First-principles data

According to SevenNet-l3i5 (machine-learned potential), BaMg2S3 (Immm, No. 71) has a VRH shear modulus G of 28.96 GPa, a Hill-averaged Young's modulus of 73.46 GPa, a VRH Poisson's ratio of 0.268, an isotropic aggregate VP of 5.238 km s⁻¹, a polycrystalline transverse sound velocity of 2.947 km s⁻¹ and a Debye temperature derived from elastic moduli of 341.2 K.
At the hybrid DFT (HSE06) level, CaAuAl6 (P4/mmm, No. 123) shows a lowest Γ-point phonon frequency excluding acoustic modes (imaginary reported as negative) of 91.50 cm^-1.
According to LDA (VWN), BaPdH6 (R-3m, No. 166) has an electron band mass of 0.38 mₑ.
At the DFT (PBEsol) level, SrAuLiSi2 (I-4m2, No. 119) shows a DOS near EF (about ±0.2 eV) of 0.333 states/eV per atom, a VRH shear modulus G of 49.59 GPa, a Hill-averaged Young's modulus of 121.5 GPa, an elastic stiffness coefficient c11 of 131.8 GPa, an elastic stiffness coefficient c12 of 27.38 GPa and an elastic stiffness coefficient c13 of 52.73 GPa.
At the DD-r²SCANH level, Fr2AsIBr4 (I4mm) (on the lattice of Fr2PIBr4) shows a calculated minimum vertical band gap of 4.454 eV.
According to MACE-MPA-0 (machine-learned potential), wurtzite CdO (P63mc, No. 186) (uniaxially strained by -1% along [1-100]) (remark: without LO-TO splitting) has a top zone-centre optical mode of 426 cm^-1. Experimentally, unstrained CdO (rocksalt, Fm-3m) has a highest zone-centre phonon of 262 cm⁻¹ (infrared measurements).
At the hybrid DFT (HSE06) level, Sr2Zn4GaSnGe2 (Amm2, No. 38) shows a DOS near EF (about ±0.2 eV) of 0.175 states/eV per atom.
According to PET-OMat-S (machine-learned potential), HfZrAu8 (P4/m, No. 83) has a lowest Γ-point phonon frequency excluding acoustic modes (imaginary reported as negative) of 52.28 cm^-1.
At the DFT (r2SCAN) level, YZr3Al8 (R3m, No. 160) (remark: doubtful) shows a resistivity ρ at 300 K of 34.4 μΩ·cm.
According to DFT-LDA, rhombohedral Sb2Te3 (R-3m, No. 166) (uniaxially strained by -0.8% along [1-100]) has a strain energy of 0.350 meV/atom and a tension-positive uniaxial stress of -0.450 GPa.
At the DFT-LDA level, VCrB4 (Pmmm, No. 47) shows a net spin moment of 0.00 μB per atom.
According to DFT (r2SCAN), CuSn2GaO4 (C2/m) has an εs of 19.8.
According to PBEsol+DMFT, pyrite-type PdN2 (Pa-3, No. 205) has a largest long-lived d-shell local moment in the paramagnetic state of 0.000 Bohr magnetons and an instantaneous d-shell moment (maximum over sites) of 0.935 Bohr magnetons.
At the DFT (r2SCAN) level, Ag3Ga (Pm-3m, No. 221) (-0.8% (111) biaxial strain) shows a unit cell dimension a of 4.064 Å, a mass per unit volume of 9.729 g/cm3, an average nearest-neighbor distance ⟨dNN⟩ of 2.859 Å, a smallest first-neighbour distance of gallium of 2.859 Å, a longest Ga bond length in the first coordination shell of 2.889 Å and an out-of-plane strain normal to (111) of 0.780 %.
According to DFT-LDA, MgHfZnGa (Pmmm) (+2.25% biaxial strain in the (010) plane, other dimensions held) has a DOS near EF (about ±0.2 eV) of 0.356 states/eV per atom and a mean carrier speed at the Fermi energy of 6.039 10⁵ m/s.
At the r²SCAN+rVV10 level, Ru2AlSi (Fm-3m) (+0.5% uniaxial strain along [110]) shows a DOS near EF (about ±0.2 eV) of 0.392 states/eV per atom and a mean carrier speed at the Fermi energy of 6.646 10⁵ m/s.
At the r²SCAN+D3(BJ) level, YLuTa2O8 (C2, No. 5) shows a lowest Γ-point phonon frequency excluding acoustic modes (imaginary reported as negative) of 109.6 cm^-1, an average ε∞ of 4.360 and a n∞ (orientational average) of 2.088.
According to DFT (r2SCAN), Ti2Pd3 (C2/m, No. 12) has an electron-phonon interaction constant lambda of 0.717 and a conduction-electron mean free path at room temperature of 2.177 nm.
At the RS-DDH level, Au3VTe4 (P-43m, No. 215) (cell parameters taken from Ag3VTe4) shows a calculated minimum vertical band gap of 1.196 eV.
According to DFT (r2SCAN), Pb4Cd2S3Se3 (C2/m, No. 12) has a harmonic mean of the directional hole effective masses of 0.264 mₑ.
According to DFT (r2SCAN), full-Heusler MnCo2Al has a formation energy from the elements of -0.38 eV per atom. Experimentally, MnCo2Al (alloy, Pm-3m) has a formation enthalpy of -110.4 kJ/mol, or -0.2861 eV/atom (298 K, high-temperature direct synthesis calorimetry).
According to DFT (PBEsol), Cd4SSe2Te (P-4m2) has a calculated band gap of 0.42 eV.
At the hybrid DFT (HSE06) level, Ag2Pd2SnSb (P4mm, No. 99) (remark: without LO-TO splitting) shows a top zone-centre optical mode of 164 cm^-1.
At the DFT (r2SCAN) level, HfZr3Zn2In2 (I4mm, No. 107) shows an average volume per atom of 20.0 A^3/atom.